DFT results

rVV10 gives W<sub>2</sub>MoN<sub>3</sub> (#156) (+2% biaxial strain in the (0001) plane) a volume per atom of 12 Å³/atom.
AM05 gives rutile VO<sub>2</sub> a volume per atom of 10 Å³/atom. Experiment gives it a volume of 9.77 Å³/atom (diffraction).
PBEsol gives WV<sub>3</sub>P<sub>4</sub> (#164) a volume per atom of 13 Å³/atom.
PBE gives ScAg2 (I4/mmm) (+1.5% uniaxial strain along [110]) a volume per atom of 19 Å³/atom.